DFT results

Crystal, Symmetry, Case, Functional, Remark, Result, experiment
orthorhombic MnTaAsO2, "Cmcm, orthorhombic", -, r2SCAN meta-GGA, -, density 6.90 g/cm³; energy above competing phases 131 meV/atom; cohesive energy 5.75 eV/atom; states at Fermi level 0.03 per eV per atom, -
orthorhombic TaVCoB5, "Cmcm, orthorhombic", pair: Ta V, a learned potential, -, cost of the cheapest exchange of two atoms by a learned potential -0.36 eV; height of the lowest other order in a small cell by a learned potential -24 meV per atom, -
Ta2OsIr, I4/mmm, -, r2SCAN meta-GGA, -, magnetic moment 0.00 μB per atom, -
mcconnellite (cuprous chromite), -, -, GGA-PBE, -, volume 11.0 Å³ per atom, volume 10.91 Å³/atom (diffraction)
trigonal AlSiTe3, "P-31m, trigonal", -, vdW-DF3-opt2, -, volume 28.9 Å³ per atom, -
orthorhombic BeMo2O4, "Ima2, orthorhombic", -, r2SCAN+U, -, largest atomic moment 1.48 μB; magnetisation 0.00 T, -
Li2CrO3, Cmcm, -, r2SCAN+U, -, largest atomic moment 1.55 μB; magnetisation 0.00 T; lead of parallel spins over the best other order -2.4 meV per magnetic atom, -
tetragonal SrCuN, "P42/mmc, tetragonal", -, r2SCAN meta-GGA, -, volume 17.3 Å³ per atom, SrCuN (Pnma): volume 17.92 Å³/atom (diffraction)
K2P3, Fmmm, -, r2SCAN meta-GGA, -, electronic permittivity by r2SCAN 4.68, -
orthorhombic Rb3Mn3O2F8, "Amm2, orthorhombic", -, r2SCAN+U, the magnetic order is undecided, largest atomic moment 3.23 μB; magnetisation 0.20 T; lead of parallel spins over the best other order -84 meV per magnetic atom, -
MnCrVO6, P42nm, -, r2SCAN+U, the magnetic order is undecided, magnetic moment 0.00 μB per atom, -
orthorhombic Li2PbO2, "Pmn21, orthorhombic", non-spin-polarized, r2SCAN meta-GGA, -, density 6.11 g/cm³; cohesive energy 3.99 eV/atom, -